DFT results

r²SCAN+rVV10 run on Bi₃CoRh (No. 65) finished: shear modulus of elasticity = 14 GPa, Young's modulus = 38 GPa
DFT (r2SCAN) run on TiTaMn4 (P63mc) finished: shear modulus of elasticity = 96 GPa, Young's modulus = 211 GPa
r²SCAN+rVV10 run on cobalt(II) fluoride (No. 60) finished: shear modulus of elasticity = 33 GPa, Young's modulus = 90 GPa [experimental value: CoF2 (P42/mnm): shear modulus = 39.2 GPa (single crystal, Voigt-Reuss-Hill average of measured single-crystal constants)]
r²SCAN+rVV10 run on InSbSn₂ (No. 122) finished: shear modulus of elasticity = 21 GPa, Young's modulus = 54 GPa
r²SCAN+D4 run on α-Bi₅IO₇ finished: shear modulus of elasticity = 23 GPa, Young's modulus = 54 GPa
DFT (r2SCAN) run on Sr9Ni2Pd19 (R-3m) finished: shear modulus of elasticity = 37 GPa, Young's modulus = 98 GPa
r²SCAN+U run on CsVF5 (Pnma) finished: shear modulus of elasticity = 10 GPa, Young's modulus = 26 GPa
DFT (r2SCAN) run on boron oxide (No. 9) finished: shear modulus of elasticity = 168 GPa, Young's modulus = 389 GPa [experimental value: B2O3 (amorphous): Young's modulus = 17 GPa; B2O3 (amorphous, glass): shear modulus = 6.55 GPa (298 K)]
r²SCAN+rVV10 run on Al₂Mg₂Se₅ (No. 164) finished: shear modulus of elasticity = 22 GPa, Young's modulus = 57 GPa
r²SCAN+U run on MnO₁₃Te₆ (No. 148) finished: shear modulus of elasticity = 31 GPa, Young's modulus = 75 GPa
DFT (r2SCAN) run on AgAsSe₂ (No. 166) finished: shear modulus of elasticity = 26 GPa, Young's modulus = 71 GPa
r²SCAN+rVV10 run on P2O5 (C2/m) finished: shear modulus of elasticity = 24 GPa, Young's modulus = 59 GPa [experimental value: P2O5 (amorphous): shear modulus = 12.1 GPa, Young's modulus = 31.3 GPa (293 K)]
r²SCAN+U run on NiMn4O8 (C2/m) finished: shear modulus of elasticity = 62 GPa, Young's modulus = 153 GPa
DFT (r2SCAN) run on Mn2PdAu (I4/mmm) finished: shear modulus of elasticity = 41 GPa, Young's modulus = 111 GPa
DFT (r2SCAN) run on L10 CuNi finished: shear modulus of elasticity = 71 GPa, Young's modulus = 189 GPa [experimental value: Cu0.5Ni0.5 (alloy, Fm-3m): Young's modulus = 200 GPa (film, homogeneous annealed foil, (111) texture, in-plane, microtensile test)]
DFT (PBEsol) run on HfN₃Nb₄ (No. 139) finished: shear modulus of elasticity = 125.3 GPa, Young's modulus = 325 GPa
r²SCAN+U run on CdMn₂O₆U (No. 73) finished: shear modulus of elasticity = 42 GPa, Young's modulus = 113 GPa
r²SCAN+rVV10 run on SSiTe (No. 9) finished: shear modulus of elasticity = 16 GPa, Young's modulus = 40 GPa
r²SCAN+U run on O₆SiTi₂ (No. 136) finished: shear modulus of elasticity = 141 GPa, Young's modulus = 358 GPa
DFT (r2SCAN) run on NiZn₃ (No. 221) finished: shear modulus of elasticity = 44 GPa, Young's modulus = 120 GPa
r²SCAN+rVV10 run on HgGaTeSeBr (Cm) finished: shear modulus of elasticity = 8 GPa, Young's modulus = 22 GPa
DFT (r2SCAN) run on Al₂N₆W₃ (No. 63) finished: shear modulus of elasticity = 113 GPa, Young's modulus = 292 GPa
r²SCAN+U run on Cu₃FeGa₂O₉Rh₂ (No. 187) finished: shear modulus of elasticity = 52 GPa, Young's modulus = 143 GPa
r²SCAN+rVV10 run on yttrium thiophosphate (No. 14) finished: shear modulus of elasticity = 6 GPa, Young's modulus = 17 GPa